Calculated properties

γ-gallium selenide, sheet, 2 monolayers; HSE06+D4; calculated electronic band gap 2.33 eV [experimental value: GaSe (R3m): band gap = 2.3 eV (film, doped, 3 layers, 77 K, Scanning tunnelling spectroscopy)]
Zr2Ti2VN5 in Imm2, (010) surface, 6.5 Å film; LDA; calculated electronic band gap 0.00 eV
GaAs, (10-10) film, about 10 Å thick, with P for the outermost As; LDA; calculated electronic band gap 1.00 eV
scotlandite (lead sulfite), (010) surface, d_slab = 8.1 Å; r²SCAN; calculated electronic band gap 2.91 eV
In2AlNP2 in P3m1, (11-20) surface, 3.8 Å film; HSE06; calculated electronic band gap 2.77 eV
In3AlGa2Se3Te3, sheet; r2SCAN+D3(BJ); calculated electronic band gap 0.91 eV
trigonal InGaAlN3 in No. 156, (11-20) surface, d_slab = 9.9 Å; LDA; calculated electronic band gap 0.91 eV
Rb4Au7Sn2 in R-3m; PBEsol+D3(BJ); calculated electronic band gap 0.00 eV
monoclinic ordered Sn0.5Ge0.5Se in No. 11, sheet, 1L; HSE06@PBE; calculated electronic band gap 1.48 eV
monoclinic ordered Sb2Se0.5Te2.5 in No. 12, sheet, 2 monolayers; HSE06@PBE; calculated electronic band gap 0.65 eV
rhombohedral BePdF6 in No. 148, (11-20) surface, d_slab = 7.2 Å; LDA; calculated electronic band gap 0.00 eV
GaAl2PAs2 in P3m1, (11-20) surface, 4.0 Å film; HSE06@PBE; calculated electronic band gap 2.60 eV